First-principles data

Calculations on the (010) facet of Ge₂Bi₂Se₅ [Cm] (11.5 Å thin film) with r²SCAN yield a computed smallest direct gap of 1.133 eV. Calculations on the (10-10) facet of Al₂GaP₃ [P31m] (5.8 Å thin film) with r2SCAN+D3(BJ)-ATM yield an ionization potential of 5.97 eV. With HISS, we obtain for the (001) facet of orthorhombic calcium metagermanate perovskite (5.3 Å thin film) (remark: doubtful: it includes the strain energy of another functional's geometry) a specific surface energy of 0.97 J/m2. With GGA-PBEsol, we obtain for Rb4KNaAs2 [P-6m2] a heat of formation of -0.30 eV atom⁻¹. With r2SCAN+rVV10, we obtain for the (110) facet of YCa₄Se₅ [I4/m] (13.0 Å thin film) a DOS within ~0.2 eV of EF of 0.257 states/eV per atom. With GGA-PBEsol, we obtain for a Ge dopant on a Se site (Ge_Se) in rocksalt magnesium selenide [Fm-3m] (substituted fraction x = 1/27) a total spin magnetic moment of the cell of 2 μ_B and a maximum local spin moment of 0.693 μ_B. Calculations on a neutral missing Ca atom (v_Ca) in Ca₂BaAs₂O₈ [R-3] (26 atoms/cell) with r²SCAN yield a total spin magnetic moment of the cell of 1.999 μ_B and a maximum local spin moment of 0.304 μ_B. Calculations on a Pb dopant on an Au site (Pb_Au) in AuRbSe [Cmcm] (substituted fraction x = 1/8) with HSEsol yield a computed maximum gap around the Fermi energy of 1.109 eV, a computed energy gap between occupied and unoccupied states of 0.744 eV, a total spin magnetic moment of the cell of 1 μ_B and a maximum local spin moment of 0.220 μ_B. With HSE, we obtain for a Bi dopant on a Nb site (Bi_Nb) in NbSi₄C₅ [P3m1] (substituted fraction x = 1/7) a DOS within ~0.4 eV of EF of 0.106 states/eV per atom. With r²SCAN, we obtain for Ga₃Al₃Zn₂Ti₄ [Cm] a DOS within ~0.4 eV of EF of 0.428 states/eV per atom and an enthalpy of mixing ΔH_mix from the Cmmm end members Ti₂ZnAl₃ and Ti₂ZnGa₃ of -5.635 meV atom⁻¹. Calculations on PdCo₅ [P4/mmm] with GGA-PBEsol yield a bulk modulus K of 231 GPa. With r2SCAN+SOC, we obtain for CaHf2Ir2 [I4/mmm] a V/N of 21.9 Å^3/atom. Calculations on Y₂La₃ [R-3m] with GGA-PBEsol yield a heat of formation of 0.01 eV atom⁻¹. Calculations on the (100) facet of Ag₂CaGe₂ [I4/mmm] (8.6 Å thin film) with HSE (remark: doubtful: it includes the strain energy of another functional's geometry) yield a specific surface energy of 0.92 J/m2. Calculations on a slab cut parallel to the (110) plane of Co₂TiSi (ca. 8 Å thick, outermost cobalt exchanged for nickel) with SOGGA yield an electron work function of 4.30 eV. With SCAN+rVV10, we obtain for UAsTe [P4/nmm] (remark: doubtful: the cells may be in different spin or electronic states, so their differences needn't come from the stated change) a DOS within ~0.2 eV of EF of 2.618 states/eV per atom and a spin polarisation in the vicinity of the Fermi level of 93.81 %. Calculations on the (101) facet of GdNbO₄ (gadolinium niobate) [I4₁/a] (14.2 Å thin film) with r²SCAN yield an ionization potential of 5.68 eV. With GGA-PBEsol, we obtain for a neutral missing Si atom (v_Si) in AuYSi [P6₃/mmc] (24 atoms/cell) a DOS within ~0.4 eV of EF of 0.483 states/eV per atom. With GGA-PBEsol, we obtain for Bi₂GaBa₆ [P-62m] a V/N of 41.6 Å^3/atom. With GGA-PBEsol, we obtain for Pd₄As [P-42₁c] a bulk modulus K of 179 GPa. Calculations on a neutral missing Cl atom (v_Cl) (4-fold site) in Pb₂CsCl₅ [Immm] (32-atom supercell, referenced to the pure elements) with r²SCAN yield a formation energy of 3.51 eV. Calculations on a neutral missing Cr atom (v_Cr) in quadruple perovskite Cu₃Cr₄YO₁₂ (40-atom supercell, referenced to the pure elements) with r²SCAN (remark: doubtful) yield a formation energy of 7.88 eV. Calculations on InCu₄Au₄ [I4/m] with PET-OMat-S (machine-learned potential) (remark: doubtful: it relaxed to a cell whose proportions differ from the given one's by over 8%) yield a V/N of 15.9 Å^3/atom. Calculations on inverse Heusler CoMn₂Sb with vdW-DF-cx yield a magnetization M of 1.00 μB/atom. In the lab, it shows a saturation moment per atom of 0.98 μB (polycrystal, 5 K, SQUID).